{"compound": "Mn3CoAl4", "space_group": "P4/mmm, no. 123", "method": "r2SCAN", "lattice parameter a [angstrom]": 2.760, "c [angstrom]": 13.53, "ρ [g/cm^3]": 5.345, "mean nearest-neighbor separation [angstrom]": 2.557}
{"compound": "CrF6", "space_group": "R-3, no. 148", "system": "P = 4 GPa", "method": "r²SCAN+rVV10", "lattice parameter a [angstrom]": 4.509, "c [angstrom]": 12.42, "ρ [g/cm^3]": 3.780, "mean nearest-neighbor separation [angstrom]": 1.734, "shortest Cr–neighbor distance in the first coordination shell [angstrom]": 1.734, "maximum distance from Cr to its first-shell neighbors [angstrom]": 1.734}
{"compound": "AcCd2BiO6", "space_group": "R3", "system": "R3 order with 71% unlike pairs", "method": "HSE06", "lattice parameter a [angstrom]": 5.835, "c [angstrom]": 15.50, "ρ [g/cm^3]": 8.248, "mean nearest-neighbor separation [angstrom]": 2.168}
{"compound": "C4F6", "space_group": "R-3m, no. 166", "system": "P = 4.5 GPa", "method": "HSE06+D3", "lattice parameter a [angstrom]": 7.087, "c [angstrom]": 7.604, "ρ [g/cm^3]": 2.441, "mean nearest-neighbor separation [angstrom]": 1.308}
{"compound": "Cr3Fe", "space_group": "Cmcm", "system": "-2.4% biaxial strain in the (001) plane", "method": "r2SCAN", "lattice parameter a [angstrom]": 5.490, "b-axis length [angstrom]": 7.834, "c [angstrom]": 4.077, "ρ [g/cm^3]": 8.023, "mean nearest-neighbor separation [angstrom]": 2.381, "shortest Fe–neighbor distance in the first coordination shell [angstrom]": 2.378}
{"compound": "MgIr2Ga2", "space_group": "P4/mbm, no. 127", "system": "P = 1.5 GPa", "method": "r2SCAN", "lattice parameter a [angstrom]": 7.214, "c [angstrom]": 2.875, "ρ [g/cm^3]": 12.17, "mean nearest-neighbor separation [angstrom]": 2.576, "shortest Mg–neighbor distance in the first coordination shell [angstrom]": 2.808, "maximum distance from Mg to its first-shell neighbors [angstrom]": 3.061}
{"compound": "Ti4Co2AgIn4", "space_group": "P2/m", "system": "-1.2% biaxial strain in the (001) plane", "method": "r2SCAN", "lattice parameter a [angstrom]": 7.150, "b-axis length [angstrom]": 3.044, "c [angstrom]": 8.769, "ρ [g/cm^3]": 7.645, "mean nearest-neighbor separation [angstrom]": 2.578, "shortest Ti–neighbor distance in the first coordination shell [angstrom]": 2.406}
{"compound": "AmOCl", "space_group": "P4/nmm, no. 129", "experiment": "a = 4 Å, density 8.96 g/cm³ (tetragonal, 298 K)", "method": "PBEsol", "lattice parameter a [angstrom]": 3.946, "c [angstrom]": 6.682, "ρ [g/cm^3]": 9.402, "mean nearest-neighbor separation [angstrom]": 2.541, "shortest O–neighbor distance in the first coordination shell [angstrom]": 2.296, "maximum distance from O to its first-shell neighbors [angstrom]": 2.296}
{"compound": "Ge9Si2C", "space_group": "P3m1, no. 156", "method": "r2SCAN", "lattice parameter a [angstrom]": 3.856, "c [angstrom]": 19.13, "ρ [g/cm^3]": 4.867, "mean nearest-neighbor separation [angstrom]": 2.319}
{"compound": "Nb3CoNi2Si3", "space_group": "P3m1, no. 156", "system": "-1% biaxial strain parallel to (0001)", "method": "r2SCAN", "lattice parameter a [angstrom]": 3.779, "c [angstrom]": 10.76, "ρ [g/cm^3]": 6.728, "mean nearest-neighbor separation [angstrom]": 2.358, "shortest Co–neighbor distance in the first coordination shell [angstrom]": 2.306, "maximum distance from Co to its first-shell neighbors [angstrom]": 2.493}
{"compound": "MgFeIr2", "space_group": "Fm-3m", "method": "PBEsol", "lattice parameter a [angstrom]": 6.032, "ρ [g/cm^3]": 14.06, "mean nearest-neighbor separation [angstrom]": 2.612}
{"compound": "LaYAl2O6", "space_group": "Imm2, no. 44", "system": "P = 3 GPa", "method": "r2SCAN", "lattice parameter a [angstrom]": 5.271, "b-axis length [angstrom]": 7.441, "c [angstrom]": 5.296, "ρ [g/cm^3]": 6.039, "mean nearest-neighbor separation [angstrom]": 1.974, "shortest La–neighbor distance in the first coordination shell [angstrom]": 2.358}
{"compound": "wurtzite CdO", "space_group": "P6_3mc, no. 186", "system": "uniaxial [11-20] strain of +2%", "experiment": "unstrained CdO (rock-salt, Fm-3m): density 8.15 g/cm³", "method": "PBEsol", "lattice parameter a [angstrom]": 3.631, "c [angstrom]": 5.604, "ρ [g/cm^3]": 6.574, "mean nearest-neighbor separation [angstrom]": 2.189, "shortest O–neighbor distance in the first coordination shell [angstrom]": 2.189, "maximum distance from O to its first-shell neighbors [angstrom]": 2.220}
{"compound": "La2Hf2O5Se2", "space_group": "I4/mmm", "system": "+1.5% biaxial strain in the (001) plane", "method": "r2SCAN", "lattice parameter a [angstrom]": 4.111, "c [angstrom]": 24.36, "ρ [g/cm^3]": 7.039, "mean nearest-neighbor separation [angstrom]": 2.315, "shortest Hf–neighbor distance in the first coordination shell [angstrom]": 1.923, "maximum distance from Hf to its first-shell neighbors [angstrom]": 2.107}
{"compound": "C22H12S4", "space_group": "P-1", "experiment": "a = 5.929, b = 7.85, c = 18.07 Å (single crystal, 93.2 K, single-crystal X-ray diffraction, on the paper's own axes)", "method": "HSE06+D3", "lattice parameter a [angstrom]": 5.973, "b-axis length [angstrom]": 7.992, "c [angstrom]": 18.13, "ρ [g/cm^3]": 1.575, "mean nearest-neighbor separation [angstrom]": 1.230, "shortest S–neighbor distance in the first coordination shell [angstrom]": 1.730}
{"compound": "Eu3Si6N4O9", "space_group": "P3, no. 143", "method": "PBE+U", "lattice parameter a [angstrom]": 7.167, "c [angstrom]": 6.692}